DFT results

DFT-PBEsol predicts that InAlPAs (space group No. 160) ((10-10) biaxial strain, ε = +1%) has an energy relative to the unstrained cell of 1.915 meV/atom and a mean in-plane stress, positive in tension of 1.286 GPa. MACE-MPA-0 (machine-learned potential) predicts that WP (space group P63/mmc) has a volume of 14.2 Å³ per atom. In the lab, WP (Pnma) shows a volume of 14.39 Å³/atom (diffraction). PBE+U gives Cs4Co3ZnF12 (space group No. 5) a formation energy of -2.67 eV per atom. DFT (LDA) gives 2H-aluminum monophosphide a calculated smallest direct gap of 2.369 eV. In experiments on AlP (zincblende, F-43m), the smallest direct gap is 3.62 eV (298 K). DFT-PBEsol predicts that FeB-type HfSi (space group Pnma) (+4.5% shear strain between [010] and [100]) has a density of states within about 0.2 eV of the Fermi level of 0.222 states/eV per atom. DFT-PBE predicts that ScTe2Sb3Se (space group No. 160) (-3% biaxial strain in (10-10), no Poisson relaxation) has an energy relative to the unstrained cell of 19.33 meV/atom and a mean in-plane stress, positive in tension of -3.820 GPa. WC gives VSe (vanadium(II) selenide) (space group No. 194) (remark: not the ground state) a density of states within about 0.2 eV of the Fermi level of 0.807 states/eV per atom, a mean Fermi velocity of 2.315 10⁵ m/s, a spin polarisation near the Fermi level of 54.73 % and a largest spin moment on one atom of 1.834 μB. WC predicts that Zr2FeNi3 (space group No. 166) has a calculated band gap of 0.00 eV. SevenNet-l3i5 (machine-learned potential) predicts that Hf3NbN4 (space group No. 221) has a formation energy of -1.59 eV per atom. optB88-vdW predicts that WMoSe4 (space group No. 187) has a calculated smallest direct gap of 1.214 eV. When WMoSe4 (alloy, P63/mmc) is measured, the smallest direct gap is 1.6 eV (80 K, reflectance). DFT (LDA) predicts that orthorhombic silicon(IV) selenide (space group No. 72) ((100) biaxial strain, ε = +1%) has a calculated smallest direct gap of 1.842 eV. CHGNet 0.3.0 (machine-learned potential) gives K2BaSi4 (space group No. 46) (uniaxial strain ε = +0.8% along [010]) an energy relative to the unstrained cell of 0.060 meV/atom and a uniaxial stress, positive in tension of 0.077 GPa.